DFT results

When N2Zr3 [R-3c] (under biaxial strain of -0.5% in the (10-10) plane) is calculated with SevenNet-l3i5 (machine-learned potential), the total energy per atom referenced to zero strain is 0.661 meV/atom and the average in-plane stress (σ_xx + σ_yy)/2 (tensile > 0) is -1.438 GPa.
When InLa2O6Sc [P21/c] (under biaxial strain of +2.4% in the (001) plane) is calculated with vdW-DF-C09, the reciprocal of the direction-averaged inverse hole effective mass is 1.323 mₑ.
We ran GGA-PBE on AlKMo2O8 [P-3m1] (under biaxial strain of -1.2% in the (0001) plane) (remark: doubtful) and found that its reciprocal of the direction-averaged inverse hole effective mass is 2.630 mₑ.
When Ge2PbSi [P-4m2] (under biaxial strain of -1% in the (001) plane) is calculated with LDA, the cell volume per atom is 24.2 Å^3/atom.
When ZrS2 [P21/c] (+2.4% biaxial strain in the (001) plane) is calculated with GGA-PBEsol, the lattice constant a is 6.189 Å, the lattice parameter b is 6.498 Å, the lattice parameter c is 6.175 Å, the density is 4.225 g/cm3, the average nearest-neighbor distance ⟨d_NN⟩ is 2.551 Å and the minimum first-shell distance around Zr is 2.525 Å. When unstrained ZrS2 (hexagonal, P-3m1) is measured, the density is 3.82 g/cm³ (theoretical density).
We ran GGA-PBE on BaO6SrTi2 [P4/mmm] (under uniaxial strain of -1% in the [110] direction) and found that its average lateral strain is 0.270 %.
We ran PBE+SOC on CdSSeZn [P3m1] and found that its theoretical VBM–CBM gap is 0.99 eV. Experiment gives Cd0.5Zn0.5S0.5Se0.5 (wurtzite, P63mc) a band gap of 2.43 eV (film, 300 K, optical transmission).
We ran GGA-PBEsol on Co3W [Pmmm] (nonmagnetic calculation) and found that its lattice constant a is 2.556 Å, its lattice parameter b is 3.512 Å, its lattice parameter c is 5.051 Å, its density is 13.21 g/cm3 and its average nearest-neighbor distance ⟨d_NN⟩ is 2.412 Å.
We ran r2SCAN+D3(BJ) on As2PbSn [R3m] (under 2 GPa) (remark: doubtful: so small a gap may close between the k-points) and found that its theoretical VBM–CBM gap is 0.03 eV.
When Hf2N4TiV [P4mm] (under 4 GPa) is calculated with AM05, the density of states within about 0.2 eV of the Fermi energy is 0.492 states/eV per atom.
We ran WC on ZnTlGaO4 [R3m] (at 3 GPa) and found that its cell volume per atom is 12.2 Å^3/atom.
When IrPtSi2 [Pmn21] is calculated with PET-OMat-S (machine-learned potential), the cell volume per atom is 14.9 Å^3/atom.
When Au2Bi [Fd-3m] is calculated with HSE06+D3(BJ), the theoretical VBM–CBM gap is 0.00 eV. When Au2Bi (Fd-3m) is measured, the band gap is 0 eV (a metal, no gap).
When In2S4Zn [P63mc] is calculated with r2SCAN+rVV10, the cell volume per atom is 22.7 Å^3/atom. Measurements on it find a volume of 22.63 Å³/atom (diffraction).
We ran GGA-PBE on O2Ti [P21/c] (cell parameters taken from HfO2) (remark: doubtful) and found that its average nearest-neighbor distance ⟨d_NN⟩ is 1.832 Å and its Ti-site bond length averaged over the 7 nearest neighbours is 2.206 Å.
When CuO2Zn [Cm] is calculated with MACE-MPA-0 (machine-learned potential), the bulk elastic modulus is 120 GPa.